First-principles data

Task: estimate the r²SCAN+rVV10 with HSE06 band edges result for cadmium on the tin site (Cd$_{\mathrm{Sn}}$) in Ag$_{2}$CdSnS$_{4}$ (I$\bar{4}$2m) (at the chemical potential limit most favorable to the defect).
Answer: energy of defect formation with the Fermi level at the gap centre 1.78 eV

Q: What does r²SCAN with HSE06 band edges give for a fluorine atom occupying an oxygen lattice site (F$_{\mathrm{O}}$) in theta-Al$_{2}$O$_{3}$ (most favourable growth environment for this defect, position 4i, (x, y, z) = (0.16, 0, 0.61)) (remark: further charges may be stable)?
A: The defect formation energy of the +1 charge state for E$_{F}$ at the valence band edge is -3.55 eV and the defect formation energy of the -1 charge state for E$_{F}$ at the valence band edge is 8.71 eV.

Task: estimate the r²SCAN result for Mg$_{2}$NiRh$_{5}$B$_{2}$(110) surface (P4/mbm) (terminated by 2 Ni over MgRh$_{2}$ and, on the other side, terminated by MgRh$_{2}$ over B).
Answer: surface energy averaged over both terminations 2.05 J/m2 and mean direction-averaged surface stress (tensile positive) 2.0 N/m

Task: estimate the r²SCAN result for a small electron polaron in Ag$_{2}$SiO$_{3}$ (P2$_{1}$2$_{1}$2$_{1}$) (remark: no self-trapped carrier was found).
Answer: polaron stabilization energy 0.00 eV

Q: What does r²SCAN give for Ga$_{7}$BN$_{8}$(010) surface (Cm) (terminated by Ga$_{3}$BN$_{4}$ over N, from the bulk band edges)?
A: The VBM depth below vacuum is 5.99 eV.

Task: estimate the r²SCAN result for ScFe$_{4}$Si$_{2}$(100) surface (Pnnm) (terminated by half a layer of Sc over Fe).
Answer: outward relaxation of surface Sc atoms relative to the slab center -0.28 angstrom

Q: What does HSE06 give for the (-111) surface of C14H20CoCuN4O12 (P-1) (ending in H over H and O, from the bulk band edges)?
A: The electron affinity χ is 3.12 eV.

Task: estimate the r²SCAN result for Ti2Cu (I4/mmm).
Answer: ΔE$_{f}$ -0.12 eV/atom
Experimentally, it has a formation enthalpy of -24.6 kJ/mol (calorimetry).

Q: What does r²SCAN with HSE06 band edges give for In vacancy in In2TiO5 (Pnma) (site 4c at 0.1 0.25 0.08) (remark: further charges may be stable)?
A: The (3+/2+) thermodynamic transition level above the valence band edge is 0.69 eV, the (3+/2+) thermodynamic transition level below the conduction band edge is 3.00 eV, the (2+/+) thermodynamic transition level above the valence band edge is 1.37 eV, the (2+/+) thermodynamic transition level below the conduction band edge is 2.33 eV, the (+/-) thermodynamic transition level above the valence band edge is 1.44 eV and the (+/-) thermodynamic transition level below the conduction band edge is 2.25 eV.

Q: What does r²SCAN give for thortveitite-type Mg$_{2}$P$_{2}$O$_{7}$(11$\bar{1}$) surface (terminated by half a layer of O over half a layer of O and P)?
A: The E$_{surf}$ is 1.11 J/m2.

Task: estimate the r²SCAN+rVV10 result for CaPbBr$_{4}$ (C2/m).
Answer: cell volume per atom 33.7 Å³/atom

Task: estimate the r²SCAN result for the dilute limit of Te doping in Fe$_{2}$MnAl (I4mm) (remark: it replaces Al).
Answer: enthalpy of dissolution per solute atom at saturation 2.10 eV and solute relaxation volume 9.3 Å³ per solute atom

Task: estimate the r²SCAN result for a statistically disordered mixed crystal of Ca$_{0.5}$Sr$_{0.5}$Rh$_{2}$Ge$_{2}$ (I4/mmm).
Answer: ΔE$_{mix}$ 4.4 meV atom⁻¹, Ω (regular solution model) 0.087 eV per shared site, crystal density 7.47 g/cm^3 and deviation from Vegard's law, (V − V$_{Vegard}$)/V$_{Vegard}$ -0.2 %

Task: estimate the HSE06 result for a vacancy–silicon defect pair (v$_{\mathrm{La}}$–Si$_{\mathrm{Al}}$) in rhombohedral LaAlO$_{3}$ (remark: the host may rearrange around Si_Al–v_La(+2); a lower state of Si_Al–v_La(+2) may be missing).
Answer: total magnetic moment in charge state +2 2 μ_B

Q: What does r²SCAN+rVV10 give for a neutral missing gallium atom (v$_{\mathrm{Ga}}$) in zinc blende GaSb (F$\bar{4}$3m) (Ga-rich regime)?
A: The formation energy before relaxation is 2.67 eV.

Task: estimate the r²SCAN result for a self-trapped electron in Ca3ZrSi2O9 (P21/c).
Answer: polaron stabilization energy 1.03 eV, trap level below the conduction band edge 2.24 eV and energy cost of the lattice distortion 1.21 eV

Q: What does r²SCAN give for a self-trapped electron in MgZn3S4 (P-43m) (remark: no self-trapped carrier was found)?
A: The polaron stabilization energy is 0.00 eV.

Q: What does r²SCAN+rVV10 with HSE06 band edges give for a fluorine atom occupying a tellurium lattice site (F$_{\mathrm{Te}}$) in Bi$_{2}$Te$_{3}$ (C2/m) (Wyckoff position 4i (0.43, 0, 0.14))?
A: The (+/0) thermodynamic transition level above the valence band edge is 0.54 eV and the (+/0) thermodynamic transition level below the conduction band edge is 0.00 eV.

Q: What does r²SCAN+rVV10 with HSE06 band edges give for a gallium atom occupying a tin lattice site (Ga$_{\mathrm{Sn}}$) in CdI2-type SnSe$_{2}$?
A: The number of unpaired spins in charge state +1 is 0.00, the number of unpaired spins in charge state 0 is 1 and the number of unpaired spins in charge state -1 is 0.00.

Task: estimate the r²SCAN+U result for a random alloy of Y0.375Gd0.625TiO3 (Pnma).
Answer: cell volume per atom 11.8 Å³/atom

Q: What does r²SCAN give for Ruddlesden-Popper Ba$_{2}$ZrO$_{4}$(110) surface (I4/mmm) (terminated by half a layer of O over Ba$_{2}$ZrO$_{2}$)?
A: The E$_{surf}$ is 0.99 J/m2.

Task: estimate the r²SCAN result for MgGaN(100) surface (P4/nmm) (terminated by half a layer of MgGaN over MgGaN).
Answer: outward relaxation of surface Mg atoms relative to the slab center -0.32 angstrom, outward relaxation of surface Ga atoms relative to the slab center 0.00 angstrom and outward relaxation of surface N atoms relative to the slab center -0.28 angstrom

Task: estimate the r²SCAN with HSE06 band edges result for a fluorine atom occupying an oxygen lattice site (F$_{\mathrm{O}}$) in Tm$_{3}$B$_{5}$O$_{12}$ (Pmna) (site multiplicity 4, Wyckoff letter h, frac. coords 0 0.24 0.93) (remark: 4f levels left out).
Answer: (+/-) thermodynamic transition level above the valence band edge 5.85 eV and (+/-) thermodynamic transition level below the conduction band edge 1.32 eV

Task: estimate the r²SCAN result for Ba$_{2}$(NO$_{3}$)(OH)$_{3}$(20$\bar{2}$1) surface (P$\bar{6}$2m) (terminated by half a layer of OH over O).
Answer: outward relaxation of surface H atoms relative to the slab center 0.64 angstrom and outward relaxation of surface O atoms relative to the slab center -0.03 angstrom